DFT results

1. InGa₃Se₂S₂ (space group P3m1): PBE+D3(BJ) volume 24 Å³/atom
2. Au₂PbGeSe₄ (space group I-4): RPBE volume 31 Å³/atom
3. NiTa2 (space group Fm-3m), -0.8% uniaxial strain along [001]: PET-OMAD-S (machine-learned potential) volume 17 Å³/atom [experiment: unstrained NiTa2 (I4/mcm): volume = 15.55 Å³/atom (diffraction)]
4. Ti₃W₃Al₂C₄ (space group P-3m1): GGA-PBE volume 12 Å³/atom
5. 2H delafossite CuGaO₂: GGA-PBEsol volume 11 Å³/atom [experiment: CuGaO2 (R-3m): volume = 11.32 Å³/atom (diffraction)]
6. MoSb2 (space group Pnnm): SevenNet-0 (machine-learned potential) volume 23 Å³/atom
7. Zn₃S₂Se (space group P3m1), (0001) plane strained biaxially by +4.5%: r²SCAN volume 22 Å³/atom
8. C (space group R-3m): rev-vdW-DF2 volume 9 Å³/atom [experiment: C (Fd-3m): volume = 5.67 Å³/atom (diffraction)]
9. GeSi₂O₆ (space group C2), (100) plane strained biaxially by -2.25%: rigid-ion Morse (force field) volume 13 Å³/atom
10. SrTiO₃ (space group R3m): GGA-PBEsol volume 12 Å³/atom [experiment: SrTiO3 (Pm-3m): volume = 11.85 Å³/atom (diffraction)]
11. Ga3AlIn2N6 (space group P31m), +3% uniaxial strain along [1-100]: PET-OMat-S+D3(BJ) (machine-learned potential) volume 13 Å³/atom
12. SnSi2O6 (space group C222): SevenNet-0 (machine-learned potential) volume 17 Å³/atom
13. InNbS4 (space group R-3m), at 20 GPa: LDA volume 15 Å³/atom
14. GdB₃C₃ (space group R3m): r²SCAN volume 10 Å³/atom
15. MoSiC2 (space group P-4m2), +3% biaxial strain in the (001) plane: AM05 volume 12 Å³/atom
16. Bi2AlN3 (space group P-3m1), at 3 GPa: SevenNet-l3i5 (machine-learned potential) volume 14 Å³/atom
17. HfC (space group P6₃/mmc): MS2 volume 13 Å³/atom
18. TiSi (space group F-43m): GGA-PBEsol volume 23 Å³/atom
19. Hg₄STe₂Se (space group Pmm2): RPBE volume 34 Å³/atom
20. monoclinic GaAlO₃ (space group C2/m): GGA-PBEsol volume 10 Å³/atom
21. Hf₂InC MAX phase, uniaxially strained by +1.2% along [1-100]: SevenNet-0 (machine-learned potential) volume 18 Å³/atom
22. Ag₂SeP (space group R-3m): GGA-PBEsol volume 18 Å³/atom
23. bcc Ag: LDA volume 16 Å³/atom [experiment: Ag (Fm-3m): volume = 17.05 Å³/atom (293 K, diffraction)]
24. chalcopyrite AgGaS₂ (space group I-42d): PET-MAD-S 1.6 (machine-learned potential) volume 22 Å³/atom [experiment: volume = 21.15 Å³/atom (diffraction)]